Crystal  Space group  Case  expt.  Functional  Remark  Result
LaSi2NbO8  I-4m2  Ga substituting for Si (site 2 of 2), 1 in 8  -  r²SCAN  -  largest spin moment on one atom 0.047 μB
SnSiO4  Cmmm  neutral O vacancy (3-fold site), 24-atom cell  -  PBEsol  -  calculated widest gap near the Fermi level 2.289 eV; calculated gap between filled and empty levels 2.289 eV
GeSi₂N₄  Imma  S_{N} defect (next to 1 Ge and 3 Si), 1 in 16  -  r²SCAN  -  calculated widest gap near the Fermi level 1.530 eV; calculated gap between filled and empty levels 0.000 eV
Ba₂HfPbO₆  P4/mmm  -  -  MACE-MPA-0 (machine-learned potential)  -  formation energy -2.68 eV per atom
Y2Al3As2  -  (001) film, about 14 Å thick (on the ordered crystal's own axes), with Bi for the outermost As  -  PBE  -  density of states within about 0.2 eV of the Fermi level 0.350 states/eV per atom
InGa₂Al₄PAs₆  Cm  -  -  GFN1-xTB (tight binding)  -  shear modulus (Hill average) 26.95 GPa; Young's modulus (Hill average) 70.98 GPa; highest zone-centre vibration of the computed cell 401.3 cm⁻¹
Ti3Nb2CN4  Cm  Ta substituting for Nb (next to 2 C and 4 N), 1 in 6  -  PBEsol  -  density of states within about 0.4 eV of the Fermi level 0.398 states/eV per atom
Pb₂SSe  R3̄m  -  PbS0.5Se0.5 (alloy, Fm-3m): band gap 0.33 eV (300 K)  LDA  -  calculated widest gap near the Fermi level 0.287 eV; calculated gap between filled and empty levels 0.287 eV
NbVCO  R3m  -  -  PBEsol+U  -  density of states within about 0.2 eV of the Fermi level 0.450 states/eV per atom; mean Fermi velocity 4.450 10⁵ m/s
PtAsBr  P3m1  -  -  PBE+D3(BJ)  -  lattice constant a 3.627 Å; lattice constant c 5.781 Å; density 8.822 g/cm³; mean distance to the nearest neighbour 2.556 Å; mean spacing of the layers 5.781 Å
InSe  R3m  sheet, 2 layers  InSe (gamma, layered, R3m): optical gap 1.9 eV (few layers, 2 layers, photoluminescence)  HSE06@PBE  -  calculated band gap 1.68 eV
(100)-oriented ThCoSi₃ surface  I4mm  8.3 Å film  -  SevenNet-l3i5 (machine-learned potential)  -  surface energy 1.16 J/m²
FeW  Pm3̄m  -  -  PBE  -  density of states within about 0.4 eV of the Fermi level 0.953 states/eV per atom; spin polarisation near the Fermi level 43.19 %; largest spin moment on one atom 1.889 μB; energy of mixing from W and Fe in the Im-3m structure 186.2 meV/atom
beta-Si3N4  P63/m  neutral N vacancy (site 1 of 2), 28-atom cell  undoped Si3N4 (amorphous): band gap 5.0 eV (approximate value)  PBEsol  -  calculated widest gap near the Fermi level 1.226 eV; calculated gap between filled and empty levels 0.000 eV
Ge₆Si  C2/m  Sb_{Ge} defect (site 3 of 6), 1 in 36  -  PET-MAD-S 1.6 (machine-learned potential)  -  substitution energy 0.78 eV
TaMoS₂Se₂  Pm  two-dimensional crystal, 1 layer  -  PBEsol  doubtful: it includes the strain energy of another functional's geometry  formation energy -0.88 eV per atom
(100)-oriented In₃GaTe₄ surface  I4̄2m  16.4 Å film  -  r²SCAN  doubtful: it includes the strain energy of another functional's geometry  surface energy 0.14 J/m²
BiSbTe₃  P2/m  two-dimensional crystal, 1 layer  -  HSE06  -  calculated band gap 1.20 eV
(112̄0)-oriented Cd₅S₃SeTe surface  R3m  6.4 Å film  -  PBEsol  -  electron affinity 4.08 eV
wurtzite CdS  P63mc  -  volume 25.12 Å³/atom (diffraction)  PET-MAD-S 1.6 (machine-learned potential)  -  volume 25.4 Å³ per atom
SnCdTe₂  R3̄m  -  -  PBE+D3(BJ)  -  density of states within about 0.2 eV of the Fermi level 0.274 states/eV per atom; mean Fermi velocity 6.743 10⁵ m/s
CuO  P4₂/mmc  In_{Cu} defect, 1 in 16  -  PBE  -  lattice constant a 2.976 Å; lattice constant c 5.218 Å; mean distance from the doped site to its 4 nearest neighbours 2.142 Å; change in volume per atom 2.721 %
HfZrO₄  I4̄m2  -  -  PBE  -  volume 14.4 Å³ per atom
scheelite-type LuVO₄  I4₁/a  -  -  PBE  -  mean electronic relative permittivity 5.164; long-wavelength refractive index (mean over directions) 2.272; birefringence (extraordinary less ordinary index) -0.126
(001)-oriented SrCrO₄ surface  P2₁/c  3.4 Å film  -  PBEsol  doubtful  electron affinity 4.04 eV
In₄Se₃S  C2/m  -  -  PBE+D3(BJ)  -  electron effective mass 0.09 electron masses
TaNbCo4  F-43m  Hf substituting for Ta, 1 in 4  -  PBE  -  density of states within about 0.4 eV of the Fermi level 1.432 states/eV per atom; net spin moment of the cell 4.39 μB; largest spin moment on one atom 0.302 μB
Ba₄Zr₂HfPbO₁₂  I4/mmm  -  -  SevenNet-0+D3(BJ) (machine-learned potential)  -  transverse speed of sound in a polycrystal 3.412 km/s; elastic Debye temperature 455.6 K
BN  P6̄m2  two-dimensional crystal, 1 layer  -  r2SCAN+rVV10  -  ionization energy 6.04 eV
(112̄0)-oriented GeSiCSn surface  P3m1  3.7 Å film  -  PBEsol  -  calculated smallest direct gap 0.767 eV
In2PSb  R-3m  (11-20) surface, 3.9 Å film  -  MACE-MPA-0 (machine-learned potential)  -  surface energy 0.30 J/m²
(112̄0)-oriented GaAl₂P₃ surface  P3m1  7.8 Å film  -  PBE  -  ionization energy 5.64 eV